compound, space group, system, observed, theory, remark, volume [Å3/atom]
ordered Ge₀.₂Si₀.₈, R3m, -0.75% biaxial strain in the (0001) plane, -, GFN1-xTB (tight binding), -, 22.2
SiTi, I4̄m2, -, -, PET-OMAD-S (machine-learned potential), -, 15.5
SrCu₂O₂, I4₁/amd, -, -, rigid-ion Morse (force field), doubtful: it relaxed to a cell whose proportions differ from the given one's by over 8%, 13.7
CaHfMoO₆, P312, -, -, DFT (PBE), -, 13.6
Zn2SeTe, R3m, -, -, DFT (PBE), -, 26.6
Cs2NaInCl6, Fm-3m, -0.8% biaxial strain in the (001) plane, -, PET-OMAD-S+D3(BJ) (machine-learned potential), -, 27.2
Fe5Ni, Cmmm, +1% uniaxial strain along [100], -, EAM (force field), -, 11.5
GdCrB₄, Pbam, -, -, PBE+U, -, 10.0
hexagonal InGaO3, P63/mmc, -, volume = 11.42 Å³/atom (diffraction), SevenNet-0 (machine-learned potential), -, 12.0
Al2B2N3P, Pmm2, -, -, rev-vdW-DF2, -, 12.9
Ba₂ZrTiO₆, Pmm2, at 4 GPa, -, rigid-ion Morse (force field), doubtful, 13.5
InSbSe₃, R3m, at 8 GPa, -, r2SCAN meta-GGA, -, 22.6
Tl₂LiInCl₆, P3̄m1, -, -, PET-OMat-S (machine-learned potential), -, 28.9
Mo₂CoCu, Pmm2, at 8 GPa, -, DFT (PBEsol), -, 12.5
Mn₄Ir₃RhSi₄, Pm, -, -, PET-OMat-S (machine-learned potential), -, 14.0
NaCuSn, P6₃/mmc, -, -, SevenNet-0 (machine-learned potential), doubtful: it relaxed to a cell whose proportions differ from the given one's by over 8%, 19.7